Simulation summary

Q: What does LDA give for Ta₂NbSb in P4₂/mmc, tetragonal?
A: The D(E) averaged from about 0.2 eV below to about 0.2 eV above E_F is 0.449 states/eV per atom.

Task: estimate the HSE06+D3(BJ) result for W₂MoS₄Se₂ in P6̄m2, hexagonal (remark: without LO-TO splitting).
Answer: maximum zone-center phonon frequency (no LO-TO splitting) 464 1/cm

Q: What does PBEsol give for Zn₈SeTe₇ in P4̄m2, tetragonal?
A: The electron effective mass is 0.09 m_e.

Task: estimate the TPSS result for NbRuCuAl in F4̄3m, cubic.
Answer: D(E) averaged from about 0.2 eV below to about 0.2 eV above E_F 0.932 states/eV per atom and ⟨v_F⟩ 2.557 10⁵ m/s

Q: What does PET-OMAD-S (machine-learned potential) give for Y₂HfIn₃ in P4/mmm, tetragonal?
A: The mean atomic volume is 24 A^3/atom.

Q: What does PET-OMAD-S (machine-learned potential) give for Ga2AsSb in R-3m?
A: The bulk modulus B_0 is 65 GPa.

Q: What does PBEsol on HSE06 bands + spin-orbit coupling give for wurtzite CdS in P63mc?
A: The basal-plane μ_p at 300 K is 25.91 cm²/(V s), the hole mobility along the c axis at 300 K is 19.57 cm²/(V s), the 300 K mobility of holes in the loading direction is 25.91 cm²/(V s) and the mean hole mobility transverse to the applied stress at 300 K is 22.74 cm²/(V s).
Experiment gives it a hole mobility of 15 cm²/(V s) (in the basal plane, 295 K, drift mobility, time of flight), a hole mobility of 50 cm²/(V s) (wurtzite, 300 K) and a hole mobility of 50 cm²/(V s) (hexagonal, 300 K, highest reported).

Q: What does B3PW91 give for Fr₂MgZnI₆ in P3̄m1, trigonal?
A: The calculated energy band gap is 3.6 eV.

Task: estimate the PET-MAD-S 1.6 (machine-learned potential) result for LiThNTe in R3̄m, rhombohedral.
Answer: G_VRH 35.84 GPa, E_VRH 90.13 GPa, elastic stiffness c11 114.3 GPa, elastic stiffness c12 46.33 GPa, elastic stiffness c13 32.80 GPa and elastic stiffness c33 106.3 GPa

Task: estimate the PBEsol result for AcScTeO₆ in P312, trigonal (-2% uniaxial strain along [0001]) (remark: without LO-TO splitting).
Answer: maximum zone-center phonon frequency (no LO-TO splitting) 685 1/cm

Task: estimate the HSE06 result for MgY2Ir2 in Immm (at 1.5 GPa).
Answer: calculated energy band gap 0.0 eV

Q: What does MS-PBEl give for hcp Ru in P6₃/mmc, hexagonal (-2% uniaxial strain along [1-100])?
A: The mean atomic volume is 13 A^3/atom.
Experiment gives unstrained Ru (P63/mmc) a volume of 13.55 Å³/atom (diffraction).

Q: What does r2SCAN give for K₄H₂ClBr in P2/m, monoclinic (at 8 GPa)?
A: The unit-cell edge length a is 6.833 Å, the lattice parameter b is 3.948 Å, the c lattice constant is 6.662 Å, the mass per unit volume is 2.692 g/cm³, the mean nearest-neighbour (NN) spacing is 2.671 Å and the minimum first-shell distance around K is 2.565 Å.

Task: estimate the vdW-DF3-opt1 result for Ta2V2CN in P-3m1.
Answer: D(E) averaged from about 0.2 eV below to about 0.2 eV above E_F 0.479 states/eV per atom

Q: What does PBEsol give for TaMnCoAl in F4̄3m, cubic (at 3 GPa) (remark: without LO-TO splitting)?
A: The maximum zone-center phonon frequency (no LO-TO splitting) is 345 1/cm.

Q: What does Stillinger-Weber (force field) give for CdHgSeTe in P3m1, trigonal (remark: without LO-TO splitting)?
A: The maximum zone-center phonon frequency (no LO-TO splitting) is 239 1/cm.

Task: estimate the HISS result for YZrCu2 in Amm2 (on the lattice of YZrPd2).
Answer: calculated energy band gap 0.0 eV

Q: What does PBEsol give for Sr2MnSO6 in Fm-3m (remark: not the ground state)?
A: The Debye temperature derived from elastic moduli is 580.2 K.

Task: estimate the r2SCAN result for K3P in P63/mmc (+3.6% biaxial strain in the (0001) plane).
Answer: lattice strain perpendicular to the (0001) planes -0.877 %

Q: What does BEEF-vdW give for Ga₂NP in Cm, monoclinic?
A: The D(E) averaged from about 0.4 eV below to about 0.4 eV above E_F is 0.079 states/eV per atom.

Task: estimate the rVV10 result for GeSe₂ in P6₃mc, hexagonal (on the lattice of SnSe2).
Answer: D(E) averaged from about 0.2 eV below to about 0.2 eV above E_F 0.447 states/eV per atom

Q: What does PET-OMAD-S (machine-learned potential) give for MgScAu₂Si₂ in P6̄m2, hexagonal (remark: without LO-TO splitting)?
A: The maximum zone-center phonon frequency (no LO-TO splitting) is 332 1/cm.

Q: What does r2SCAN give for LaAuZn₂Ga in I4mm, tetragonal?
A: The D(E) averaged from about 0.2 eV below to about 0.2 eV above E_F is 0.447 states/eV per atom, the orientationally averaged unscreened plasma frequency is 5.168 eV, the intraband plasma frequency ω_p (E ∥ ab) is 5.141 eV, the c-axis unscreened plasma energy is 5.219 eV, the (ρλ)_avg over directions is 12.93 10⁻¹⁶ Ω m² and the ρλ perpendicular to the c-axis is 12.24 10⁻¹⁶ Ω m².

Q: What does r2SCAN+SOC give for BaSrPd₂As₂ in P3̄m1, trigonal?
A: The D(E) averaged from about 0.2 eV below to about 0.2 eV above E_F is 0.676 states/eV per atom.